{"compound": "Ba3Sr5Ge16", "space_group": "Pm", "method": "HISS", "remark": "doubtful: the cells may differ in a second way, such as a distortion that only some of them made, so their differences needn't come from the stated change", "calculated band gap [eV]": 0.80}
{"compound": "Hg3Mg2S4Se", "space_group": "No. 160", "method": "DFT-PBEsol", "formation energy [eV per atom]": -0.66}
{"compound": "Zn2CdMg2Te5", "space_group": "No. 119", "method": "DFT-HSE06", "bulk modulus [GPa]": 41}
{"compound": "γ-InSe", "space_group": "R3m", "expt.": "band gap 1.26 eV (300 K, Photoluminescence)", "method": "HSEsol", "calculated band gap [eV]": 1.02}
{"compound": "W3Ge", "space_group": "Pm-3n", "method": "RPA@r2SCAN", "formation energy [eV per atom]": 0.15}
{"compound": "Al4Pt", "space_group": "No. 166", "method": "HISS", "remark": "without LO-TO splitting", "highest zone-center phonon frequency [cm⁻¹]": 391}
{"compound": "PbLi2Se3", "space_group": "No. 44", "method": "LAK", "volume [Å³ per atom]": 27.4}
{"compound": "Ga2InZnSr", "space_group": "No. 44", "method": "DFT-PBEsol", "longitudinal speed of sound in a polycrystal [km/s]": 3.885, "transverse speed of sound in a polycrystal [km/s]": 2.210, "elastic Debye temperature [K]": 262.3}
{"compound": "TaWC2", "space_group": "No. 25", "method": "DFT-HSE06", "density of states within about 0.2 eV of the Fermi level [states/eV per atom]": 0.500, "mean Fermi velocity [10⁵ m/s]": 4.295}
{"compound": "α-lithium gallate", "method": "DFT-r2SCAN", "highest zone-centre vibration of the computed cell [cm⁻¹]": 592.6}
{"compound": "CrFe2Rh", "space_group": "I4/mmm", "method": "MACE-MPA-0 (machine-learned potential)", "volume [Å³ per atom]": 12.4}
{"compound": "SnHfS4", "space_group": "No. 10", "method": "DFT (LDA)", "density of states within about 0.4 eV of the Fermi level [states/eV per atom]": 0.188}
{"compound": "PbIn2CdAs4", "space_group": "No. 121", "method": "DFT (LDA)", "remark": "doubtful: it includes the strain energy of another functional's geometry", "formation energy [eV per atom]": -0.06}
{"compound": "Au3Pt", "space_group": "No. 12", "system": "-1.2% biaxial strain in the (001) plane", "method": "DFT (LDA)", "density of states within about 0.2 eV of the Fermi level [states/eV per atom]": 0.406, "mean Fermi velocity [10⁵ m/s]": 7.596}
{"compound": "MnPtBr6", "space_group": "R-3", "method": "HISS", "net magnetic moment [μB per atom]": 0.00}
{"compound": "La2SeSF2", "space_group": "No. 44", "method": "DFT-r2SCAN", "static dielectric constant": 18.2}
{"compound": "W2RhNi", "space_group": "Pmm2", "method": "HISS", "volume [Å³ per atom]": 13.6}
{"compound": "Al2SrP2", "space_group": "No. 166", "system": "on the lattice of SrIn2P2", "method": "DFT-HSE06", "calculated band gap [eV]": 0.93}
{"compound": "ZrSe2I2", "space_group": "No. 12", "method": "r2SCAN+D3(BJ)", "shortest distance from Zr to its first shell of neighbours [Å]": 2.735, "longest distance from Zr to its first shell of neighbours [Å]": 3.057}
{"compound": "hexagonal gallium phosphide", "system": "at 0.5 GPa", "expt.": "GaP (P63mc): band gap 2.19 eV (nanostructure, film, 10 K, photoluminescence excitation)", "method": "DFT-HSE06", "calculated smallest direct gap [eV]": 2.217}
{"compound": "SnHfSc", "space_group": "No. 129", "method": "r2SCAN+rVV10", "formation energy [eV per atom]": -0.59}
{"compound": "SbInO3", "space_group": "No. 33", "method": "DFT-PBEsol", "volume [Å³ per atom]": 13.7}
{"compound": "ScCoPdIn", "space_group": "F-43m", "method": "r2SCAN+SOC", "density of states within about 0.2 eV of the Fermi level [states/eV per atom]": 0.340, "largest spin moment on one atom [μB]": 1.548, "largest orbital moment on one atom, in size [μB]": 0.056}
{"compound": "RbIF", "space_group": "No. 139", "method": "DFT-PBEsol", "remark": "without LO-TO splitting", "highest zone-center phonon frequency [cm⁻¹]": 272}